## CuZn2GaTe4 (I-42m)
HSE results
highest Γ-point phonon frequency without LO–TO splitting (HSE06): 203 cm⁻¹
dS/dΩ of the strongest Raman line within 150–450 cm⁻¹ (HSE06): 618.7 10⁻⁹ per cm and steradian
total Raman scattering efficiency in the 150–450 cm⁻¹ range (HSE06, LO modes excluded): 986.0 10⁻⁹ per cm and steradian
area of the most intense Raman band in the 150–450 cm⁻¹ range as a percentage of the full-spectrum area (HSE06): 12 %
position of the strongest Raman peak between 150 and 450 cm⁻¹ (HSE06): 154 cm⁻¹

## cinnabar (HgS) (P3221)
HSE06+D3 results
highest Γ-point phonon frequency without LO–TO splitting (HSE06): 350 cm⁻¹
HSE06 IR intensity ratio I_max/ΣI: 27 %
HSE06 IIR of the most intense line: 131 km/mol per formula unit
total IR intensity per unit volume (HSE06): 10.70 km/mol per Å³
measured: highest zone-centre phonon 342 cm⁻¹ (Raman and infrared spectroscopy)

## LiCaBi (Pnma)
HSE results
highest Γ-point phonon frequency without LO–TO splitting (HSE06): 343 cm⁻¹
Raman scattering efficiency of the strongest peak above 50 cm⁻¹ (HSE06): 2658.4 10⁻⁹ per cm and steradian
HSE06-calculated total Raman efficiency S_tot for shifts above 50 cm⁻¹ without LO lines: 5914.4 10⁻⁹ per cm and steradian
fraction of the total integrated Raman intensity in the strongest peak (HSE06): 45 %
ω of the strongest Raman mode in HSE06: 253 cm⁻¹

## ilmenite-type MnSnO3
HSE results
highest Γ-point phonon frequency without LO–TO splitting (HSE06): 631 cm⁻¹
HSE06 IIR of the most intense line: 1001 km/mol per formula unit
total IR intensity per unit volume (HSE06): 55.89 km/mol per Å³
HSE06 IR intensity ratio I_max/ΣI: 30 %

## MgSn2O5 (Cmcm)
HSE results
highest Γ-point phonon frequency without LO–TO splitting (HSE06): 762 cm⁻¹
HSE06 IIR of the most intense line: 1022 km/mol per formula unit
total IR intensity per unit volume (HSE06): 52.26 km/mol per Å³
HSE06 IR intensity ratio I_max/ΣI: 19 %

## PbSb2O6-type MnSb2O6
HSE results
highest Γ-point phonon frequency without LO–TO splitting (HSE06): 679 cm⁻¹
HSE06 IIR of the most intense line: 2287 km/mol per formula unit
total IR intensity per unit volume (HSE06): 53.22 km/mol per Å³
HSE06 IR intensity ratio I_max/ΣI: 39 %
HSE06 frequency of the most intense IR mode: 530 cm⁻¹

## Rb4SnS4 (P-43n)
HSE results
highest Γ-point phonon frequency without LO–TO splitting (HSE06): 366 cm⁻¹
dS/dΩ of the strongest Raman line within 150–450 cm⁻¹ (HSE06): 166.9 10⁻⁹ per cm and steradian
total Raman scattering efficiency in the 150–450 cm⁻¹ range (HSE06, LO modes excluded): 359.8 10⁻⁹ per cm and steradian
area of the most intense Raman band in the 150–450 cm⁻¹ range as a percentage of the full-spectrum area (HSE06): 30 %
position of the strongest Raman peak between 150 and 450 cm⁻¹ (HSE06): 348 cm⁻¹

## BaCaTi2O6 (Amm2)
HSE results
highest Γ-point phonon frequency without LO–TO splitting (HSE06): 773 cm⁻¹
HSE06 IIR of the most intense line: 4734 km/mol per formula unit
total IR intensity per unit volume (HSE06): 137.55 km/mol per Å³
HSE06 IR intensity ratio I_max/ΣI: 28 %
HSE06 frequency of the most intense IR mode: 100 cm⁻¹